Calculations on rhombohedral NiCN2 [R-3m, rhombohedral] ((0001) biaxial strain, ε = -4.5%) with r²SCAN yield a volume of 9 Å³/atom. When unstrained NiCN2 (P63/mmc) is measured, the volume is 9.98 Å³/atom (293 K, diffraction).
Calculations on rhombohedral Cu5Ru [R32, rhombohedral] with r²SCAN yield a resistivity times mean free path, ρλ (along c) of 18.27 10⁻¹⁶ Ω m².